Relaxed structures from a DFT study of InGaZnO4 (R3m) with Mn on 11.1% of the Ga sites (1.4×10²¹ cm⁻³); crystal with Ga and Zn in separate layers, periodic array of neutral dopants, at the undoped r2SCAN lattice

They can include metastable forms, forms that only their symmetry keeps from distorting, and reference structures, such as a clean host or a free molecule. Many lattices were held, and may come from another functional.

A doped cell (8 Ga, 9 In, 1 Mn, 36 O and 9 Zn atoms, net moment 4 μB), relaxed in r2SCAN on the undoped crystal's lattice:
63
Lattice="-4.966 8.6013 0 9.932 0 0 4.966 -0.9557 -8.5883" pbc="T T T"
Zn 4.978 -0.947 -8.587
Zn 11.572 -0.946 -8.587
Zn 8.275 4.763 -8.585
O 4.96 0.965 -8.042
O 8.275 0.952 -8.039
O 11.591 0.965 -8.042
O 3.309 3.825 -8.037
O 6.607 3.825 -8.047
O 9.943 3.826 -8.047
O 1.66 6.685 -8.046
O 4.958 6.685 -8.047
O 8.275 6.691 -7.989
Ga 4.969 0.962 -6.064
Ga 8.275 0.955 -6.063
Ga 11.582 0.962 -6.064
O 3.309 1.914 -6.073
O 6.621 1.911 -6.086
O 9.929 1.912 -6.086
Ga 3.31 3.826 -6.063
Ga 6.615 3.817 -6.066
Ga 9.935 3.817 -6.066
O 8.275 4.724 -6.09
O 1.655 4.781 -6.078
O 4.964 4.781 -6.08
Ga 1.661 6.692 -6.065
Ga 4.956 6.691 -6.065
Mn 8.275 6.69 -6.071
O 3.309 7.646 -6.08
O 0.045 7.672 -6.088
O 6.573 7.673 -6.088
O -1.657 6.692 -4.163
O 1.651 0.961 -4.105
O 4.968 0.961 -4.104
O 8.275 0.956 -4.108
O 0.006 3.82 -4.108
O 3.31 3.827 -4.105
O 6.611 3.82 -4.108
O 1.659 6.687 -4.104
O 4.959 6.687 -4.104
In 8.275 4.771 -3.063
In 6.612 7.65 -3.053
In 0.006 7.65 -3.051
In 3.31 1.913 -3.041
In 6.621 1.912 -3.032
In 9.93 1.912 -3.033
In 1.655 4.78 -3.035
In 4.964 4.78 -3.034
In 3.31 7.646 -3.036
O 3.309 -0.013 -1.999
O 6.624 -0.002 -1.97
O 9.927 -0.002 -1.969
O 1.656 2.867 -1.979
O 4.962 2.868 -1.978
O 8.275 2.871 -1.984
O -0.018 5.742 -2
O 3.309 5.739 -1.966
O 6.636 5.742 -2
Zn 3.309 -0.001 -0.024
Zn 1.654 2.868 -0.01
Zn 4.964 2.868 -0.009
Zn 8.275 2.874 -0.015
Zn -0.009 5.736 -0.026
Zn 6.627 5.736 -0.026

A doped cell at another concentration (3 Ga, 4 In, 1 Mn, 16 O and 4 Zn atoms, net moment 4 μB), relaxed in r2SCAN on the undoped crystal's lattice:
28
Lattice="-3.3106 5.7342 0 6.6213 0 0 0 -3.8228 -8.5883" pbc="T T T"
O -0.011 -1.904 -8.051
O 3.313 -1.905 -8.05
O -1.659 0.951 -8.051
O 1.652 0.959 -7.993
Ga -0.002 -1.912 -6.065
Ga 3.305 -1.913 -6.064
O 1.652 -0.999 -6.087
O 4.962 -0.955 -6.081
Ga -1.659 0.959 -6.065
Mn 1.653 0.956 -6.069
O -0.041 1.933 -6.087
O 3.346 1.934 -6.088
O 1.652 0.957 -4.152
O 4.962 0.95 -4.102
O 0.002 3.827 -4.101
O 3.301 3.828 -4.101
In 1.651 -0.959 -3.045
In 4.962 -0.954 -3.041
In -0.008 1.915 -3.045
In 3.31 1.915 -3.044
O 0.003 0.005 -1.981
O 3.3 0.005 -1.981
O -1.659 2.868 -1.988
O 1.65 2.861 -1.981
Zn 0.009 0.012 -0.005
Zn 3.294 0.011 -0.005
Zn -1.66 2.871 -0.019
Zn 1.651 2.857 -0.005
